Calculations on Hf3In2 in R-3m with DFT-LDA yield a volume of 20.4 Å³ per atom. Calculations on CdRhH6 in R-3 with DFT (PBEsol) yield a volume of 8.0 Å³ per atom. With r2SCAN meta-GGA, we obtain for HfTi3O8 in Immm, no. 71 (uniaxial strain ∥ [100]: -0.8%) a volume of 10.9 Å³ per atom. When C4H10Cl2N6O4Zn (P21/c) at ambient pressure is measured, the volume is 10.23 Å³/atom (diffraction). Calculations on C4H10Cl2N6O4Zn in P21/c, no. 14 (under 4 GPa) with MACE-MPA-0 (machine-learned potential) yield a volume of 9.7 Å³ per atom. Calculations on CePt2Zn3 in P6/mmm, no. 191 with PET-OMat-S (machine-learned potential) yield a volume of 18.0 Å³ per atom. With DFT (PBEsol), we obtain for Hf3TaC4 in Pm-3m, no. 221 a volume of 11.9 Å³ per atom. As measured, C4H5BrN2O (P-1) has a volume of 11.53 Å³/atom (293 K, diffraction). Calculations on C4H5BrN2O in P-1, no. 2 with r²SCAN+D3(BJ) yield a volume of 10.9 Å³ per atom. With EAM (force field), we obtain for NiAg3 in I4/mmm, no. 139 a volume of 15.9 Å³ per atom. Calculations on Ag4TeS5 in I4/m, no. 87 (under 7.5 GPa) with CHGNet 0.3.0 (machine-learned potential) yield a volume of 18.4 Å³ per atom. With r2SCAN meta-GGA, we obtain for Ba2Bi2O5 in P21/c, no. 14 a volume of 18.8 Å³ per atom. Calculations on CaLi4As2 in R-3m, no. 166 with SevenNet-0 (machine-learned potential) yield a volume of 18.2 Å³ per atom. With SevenNet-0 (machine-learned potential), we obtain for YSc2InAs in P4/mmm, no. 123 a volume of 27.5 Å³ per atom.